Formula  Space group  System  measured  Functional  Remark  Result
Sc<sub>2</sub>NiAs  Amm2, no. 38  -3% biaxial strain in the (001) plane, other dimensions held  -  PBEsol+DMFT  -  largest paramagnetic-state d-shell local moment at long times 0.053 Bohr magnetons; max. instantaneous d moment 1.017 Bohr magnetons; effective mass enhancement 1.064
HfN  P-62m, no. 189  -  -  DFT (LDA)  -  N(E) within ~0.2 eV of E<sub>F</sub> 0.623 states/eV per atom
Ca<sub>3</sub>S<sub>2</sub>Te  P-3m1, no. 164  -  -  hybrid DFT (HSE06)  -  computed electronic band gap 2.07 eV
TiRu<sub>4</sub>Al<sub>3</sub>  I4/mmm, no. 139  -  -  hybrid DFT (HSE06)  -  c<sub>33</sub> 410.9 GPa; c<sub>44</sub> 109.1 GPa; Poisson's ratio (Voigt–Reuss–Hill average) 0.279; polycrystalline longitudinal sound velocity 6.864 km s⁻¹; S-wave velocity of the polycrystalline material 3.800 km s⁻¹; Debye temperature Θ<sub>D</sub> from the average sound velocity 530.6 K
ordered Sn<sub>0.25</sub>Si<sub>0.125</sub>Ge<sub>0.625</sub>  Cm, no. 8  -  -  DFT (r2SCAN)  -  cell volume per atom 25.3 Å³ per atom
Ni<sub>2</sub>In  Fd-3m, no. 227  -  Ni2In (P63/mmc): volume 12.97 Å³/atom (diffraction)  DFT (LDA)  -  cell volume per atom 13.0 Å³ per atom
tetradymite (Bi2Te2S)  R-3m  +3.38% shear strain between [1-100] and [0001]  -  DFT (LDA)  without LO-TO splitting  ω<sub>max</sub>(Γ) 196 cm-1
TiV<sub>3</sub>Mo<sub>2</sub>C<sub>3</sub>  P3m1, no. 156  -  -  DFT (LDA)  -  N(E) within ~0.2 eV of E<sub>F</sub> 0.621 states/eV per atom